NaCl-type strontium monotelluride, geometry: r2SCAN-rVV10 | PBEsol-1/2 | calculated smallest direct gap 3.81 eV; vs experiment: smallest direct gap 3.6 eV (optical spectroscopy)
bismuth orthotantalate (BiTaO4) (Pnna), single point on the r2SCAN geometry | G0W0 from r²SCAN, plus r²SCAN's shift by spin-orbit coupling | calculated smallest direct gap 4.37 eV; vs experiment: BiTaO4 (P-1): band gap 2.77 eV (powder, UV-visible diffuse reflectance)
Cs2SnI6 (Fm-3m) | HSE06, corrected for spin-orbit coupling | calculated smallest direct gap 1.00 eV
Ba4Ge3S9Cl2 (P6_3), geometry: r2SCAN-rVV10 | an optimally tuned hybrid with spin-orbit coupling | calculated smallest direct gap 4.66 eV; vs experiment: band gap 2.91 eV (hexagonal)
olivine-type beryllium aluminum oxide, single point on the r2SCAN geometry | LC-ωPBE | calculated smallest direct gap 14.12 eV; vs experiment: band gap 9.0 eV (approximate value)
potassium fluoride (KF) (Fm-3m), single point on the r2SCAN geometry | evGW0 | calculated smallest direct gap 11.23 eV; vs experiment: band gap 11.0 eV (NaCl structure, approximate value)
KCu3S2 (potassium copper sulfide) (C2/m) | r²SCAN0 | calculated smallest direct gap 2.53 eV; vs experiment: band gap 1.46 eV (powder, UV-vis absorption)
lanthanum oxide bromide (LaOBr) (P4/nmm), single point on the r2SCAN geometry | mBJ | calculated smallest direct gap 4.19 eV; vs experiment: optical gap 5.35 eV (powder, diffuse reflectance edge)
beryllium aluminium silicate (Be3Al2Si6O18) (P6/mcc) | DFT-PBE | calculated smallest direct gap 5.40 eV; vs experiment: band gap 8.9 eV (single crystal, 300 K, estimate from VUV reflection and luminescence excitation spectra)
monoclinic GeP (C2/m), on the r2SCAN+rVV10 structure | B3LYP (remark: it relaxed far from the starting structure) | calculated smallest direct gap 1.74 eV; vs experiment: band gap 0.9 eV
Ag2MoI4O14 (C2/c) | r²SCANh | calculated smallest direct gap 3.17 eV
molybdenum(V) fluoride (MoF5) (C2/m) | optB88-vdW | calculated smallest direct gap 0.29 eV
zinc blende aluminium antimonide, geometry: r2SCAN-rVV10 | DD-r²SCANH with spin-orbit coupling | calculated smallest direct gap 2.33 eV; vs experiment: smallest direct gap 2.3 eV
AgCd2GaS4 (Pmn21), on the r2SCAN structure | G0W0 from HSE06 | calculated smallest direct gap 2.68 eV; vs experiment: band gap 2.28 eV (single crystal, 297 K, optical absorption edge)
SrHI3O9 (P2_1/c), single point on the r2SCAN geometry | r²SCAN0 | calculated smallest direct gap 5.59 eV
iron(II) metasilicate orthopyroxene | HSE06+D3 (remark: D3 may have made this false) | calculated smallest direct gap 3.27 eV
orthorhombic silver(I) sulfate (Fddd) | PBE0 | calculated smallest direct gap 4.04 eV
Bi2CdS4 (bismuth cadmium sulfide) (C2/m) | rev-vdW-DF2 | calculated smallest direct gap 1.39 eV
Li2Mo2O5(SeO3)2 (Pmn2_1), single point on the r2SCAN geometry | B3LYP | calculated smallest direct gap 4.10 eV
pyrite iron disulphide | PBE0 | calculated smallest direct gap 3.50 eV
EuVO4 (I41/amd) | r²SCAN0 | calculated smallest direct gap 4.93 eV
ErPO4 (I41/amd) | HSE06+D3 (remark: 4f levels left out) | calculated smallest direct gap 8.24 eV
AlVTe2O8 (P21/c) | B3LYP | calculated smallest direct gap 4.67 eV; vs experiment: band gap 2.9 eV (UV-vis diffuse reflectance)
Ag7AsS6 (P213), on the r2SCAN structure | CAM-B3LYP | calculated smallest direct gap 4.17 eV
Tl2Hg3Te4 (thallium mercury telluride) (C2/c) | optB86b-vdW | calculated smallest direct gap 0.48 eV; vs experiment: optical gap 0.9 eV (at an unstated temperature)
potassium tetrahydroborate (KBH4) (P4_2/nmc) | HSEsol | calculated smallest direct gap 7.19 eV
cobalt monoboride (CoB) (Pnma) | HSE06+D3 | calculated smallest direct gap 0.07 eV
Na3As-type trisodium antimonide, geometry: r2SCAN-rVV10 | LC-ωPBE | calculated smallest direct gap 4.94 eV; vs experiment: band gap 1.1 eV (hexagonal, Na3As type, n-type)
magnesium tetraboride (MgB4) (Pnma) | DFT-HSE06 | calculated smallest direct gap 1.18 eV
lanthanum oxytelluride (La2O2Te) (I4/mmm), single point on the r2SCAN geometry | an optimally tuned hybrid with spin-orbit coupling | calculated smallest direct gap 3.22 eV
PbVO3Cl (Pnma) | r²SCAN0 | calculated smallest direct gap 4.43 eV; vs experiment: band gap 2.25 eV (powder, diffuse reflectance)
AlO(OH) (Pmn21) | LAK | calculated smallest direct gap 6.92 eV